tetragonal strontium tin oxide, -1.2% uniaxial strain along [110] by r2SCAN meta-GGA => volume per atom 13.2 Å³/atom; vs expt.: unstrained SrSnO3 (Pnma): volume = 13.13 Å³/atom (diffraction)
NbMoWReSe<sub>8</sub> (No. 25), -0.75% biaxial strain in the (010) plane by r²SCAN+D3(BJ) => volume per atom 20.3 Å³/atom
carbon bisulfide (No. 60), at 2 GPa by rVV10 => volume per atom 21.8 Å³/atom
intermetallic FeCoPd<sub>4</sub>Pt<sub>10</sub> (No. 12) by r2SCAN meta-GGA => volume per atom 15.2 Å³/atom